rev-vdW-DF2 predicts that a neutral Ti vacancy in WTi2SnS8 in C2/m (36-atom cell, from the pure elements) (remark: doubtful: it includes the strain energy of another functional's geometry) has a ΔE_f of 5.85 eV.

PBEsol predicts that rhombohedral Ba1 F6 V1(11-20) surface in R-3, rhombohedral (thickness t = 7.4 Å) has a maximum site-projected spin moment of 0.932 μB.

PET-MAD-S 1.6 (machine-learned potential) gives tetragonal In2 Mg1 Po4(101) surface in I-42m, tetragonal (thickness t = 17.1 Å) a surface formation energy of 0.32 J/m².

LDA predicts that LiCeCu2P2 in P-3m1 has a net magnetic moment μ of 0.12 μB/atom.

r2SCAN predicts that Pb substituting for Al in Ga3AlN2P2 in Amm2 (1 in 4) has a unit cell dimension a of 3.578 angstrom, a b lattice parameter of 7.078 angstrom, a unit-cell edge length c of 9.985 angstrom, an avg. dopant–NN distance (2 neighbors) of 2.402 angstrom and a change in cell volume per atom of 3.390 %.

LDA predicts that a neutral native Ba interstitial in trigonal Ba3 O9 Ti1 Zr2 in P-3m1, trigonal (30-atom host supercell, chemical potentials taken from the elemental phases) (remark: doubtful: it includes the strain energy of another functional's geometry) has a ΔE_f of 5.77 eV.

HSE06 predicts that a neutral Cu interstitial in orthorhombic Cl2 N2 O4 Pd1 Rb2 in Cmce, orthorhombic (44-atom supercell) (remark: doubtful) has a calculated maximum bandgap in the neighbourhood of the Fermi energy of 1.118 eV.

rVV10 predicts that rhombohedral Cl6 Hf1 Li2 in R-3, rhombohedral has an E_f of -2.06 eV per atom.

r2SCAN gives the (001) surface of rock-salt NaCl in Fm-3m (11.2 Å film) an electron affinity (EA) of 1.09 eV. In experiments on NaCl (Fm-3m), the electron affinity is 0.8 eV (published photoelectric threshold minus luminescence-excitation gap).

HISS predicts that a Ti dopant on an Al site in 3R-CuAlO2 (1-in-16 replacement) (remark: doubtful) has a calculated maximum bandgap in the neighbourhood of the Fermi energy of 3.698 eV.

PBE0 gives a neutral H vacancy (5-fold site) in Fr2MgH4 in I4/mmm (63-atom cell) a calculated maximum bandgap in the neighbourhood of the Fermi energy of 2.454 eV, a calculated E_LUMO − E_HOMO of 1.847 eV, a net magnetic moment of the simulation cell (spin only) of 1 μB and a maximum site-projected spin moment of 0.038 μB.

r2SCAN predicts that a Si dopant on an As site in cubic As1 Cs2 F6 Rb1 in Fm-3m, cubic (1-in-4 replacement) has a calculated maximum bandgap in the neighbourhood of the Fermi energy of 4.817 eV and a calculated E_LUMO − E_HOMO of 0.000 eV.

r2SCAN+D3(BJ) gives a neutral H interstitial in RbO8 in P4/mmm (36-atom cell) a DOS near E_F (about ±0.4 eV) of 0.455 states/eV per atom.

r2SCAN predicts that the neutral Al vacancy (site 1 of 2) in monoclinic Al1 Ga2 P3 in Cm, monoclinic (36-atom host supercell, chemical potentials taken from the elemental phases) has a ΔE_f of 5.33 eV.

DD-r2SCANH gives a neutral H interstitial in cubic F3 Lu1 in Pm-3m, cubic (32-atom supercell) (remark: doubtful: differences from other cells or methods may come from unequal k-meshes, smearings or other settings) a maximum site-projected spin moment of 0.382 μB.

r2SCAN gives tetragonal Ni2 Pt1 W1(100) surface in I-4m2, tetragonal (thickness t = 7.3 Å) a workfunction of 5.16 eV.

r2SCAN predicts that RbHI2 in I4/mcm has a bulk modulus B_0 of 10 GPa.

OFR2 gives the (11-20) surface of alpha-Ga2O3 in R-3c (10.0 Å film) an ionization energy of 7.00 eV.

HISS gives tetragonal As1 Sc1 Y1(101) surface in P4/nmm, tetragonal (thickness t = 14.4 Å) a workfunction of 2.79 eV.

r2SCAN predicts that tetragonal Ca2 Ge2 Ni1 Ru1 in P-4m2, tetragonal has a unit cell dimension a of 4.109 angstrom and a unit-cell edge length c of 6.950 angstrom.

LDA gives rhombohedral BiFeO3 in R3c a maximum site-projected spin moment of 3.505 μB. Measurements on BiFeO3 (R3c) find an ordered moment of 3.8 μB (for Fe, approximate).

PET-OMat-S (machine-learned potential) gives a neutral C interstitial in trigonal Ca1 Mg8 Y3 in P3m1, trigonal (36-atom host supercell, chemical potentials taken from the elemental phases) a ΔE_f of 0.69 eV.

WC predicts that a Cu dopant on a Pd site (site 1 of 4) in tetragonal Ag2 Mo1 Pd9 in P4/mmm, tetragonal (1-in-18 replacement) has a DOS near E_F (about ±0.4 eV) of 0.950 states/eV per atom.

r2SCAN predicts that trigonal Al3 As1 P1 Sb1 in P3m1, trigonal has a unit cell dimension a of 4.081 angstrom and a unit-cell edge length c of 20.07 angstrom.

PBEsol predicts that an Al dopant on a Sn site (next to 6 Nb and 6 Sn) in trigonal C2 Nb3 Sn2 Ti1 in P3m1, trigonal (1-in-8 replacement) has an energy of substitution of -0.24 eV.

HSE06 predicts that tetragonal Ge3 Mo4 Si5 in P4mm, tetragonal has a DOS near E_F (about ±0.4 eV) of 0.074 states/eV per atom.

rVV10 gives trigonal Bi5 S4 Sb1 Te5 in P3m1, trigonal an elastic modulus C33 of 42.91 GPa, an elastic modulus C44 of 23.37 GPa and a Poisson's ratio ν_H in the Hill approximation of 0.268.

PET-MAD-S 1.6 (machine-learned potential) gives Ba2SrS3 in Immm a modulus of rigidity (Hill average) of 29.64 GPa, a Hill-averaged Young's modulus of 73.47 GPa, a Poisson's ratio ν_H in the Hill approximation of 0.239, a speed of sound (longitudinal, polycrystalline) of 4.617 km/s, a transverse acoustic velocity v_T in polycrystalline form of 2.702 km/s and a θ_D^el of 283.2 K.

r2SCAN gives orthorhombic Co1 Pt1 W1(010) surface in Imm2, orthorhombic (thickness t = 9.2 Å) a calculated bandgap of 0.00 eV.

HISS predicts that a P dopant on a Se site (site 1 of 3) in orthorhombic Cd1 Hg3 Se4 in Pmn21, orthorhombic (1-in-16 replacement) has a maximum site-projected spin moment of 0.110 μB.

EAM (force field) predicts that tetragonal Ag1 Au1 Co4 Zr6 in I4/mmm, tetragonal has a modulus of rigidity (Hill average) of 38.51 GPa, a Hill-averaged Young's modulus of 105.1 GPa, a highest Gamma-point phonon wavenumber of the calculated cell of 248.3 cm^-1, a mixing energy relative to Zr3Co2Au and Zr3Co2Ag in the P4/mmm structure of -3.289 meV atom⁻¹, a Poisson's ratio ν_H in the Hill approximation of 0.365 and a speed of sound (longitudinal, polycrystalline) of 4.617 km/s.

PBEsol gives monoclinic Hg1 In4 Se1 Te2 in P2/m, monoclinic a DOS near E_F (about ±0.4 eV) of 0.380 states/eV per atom.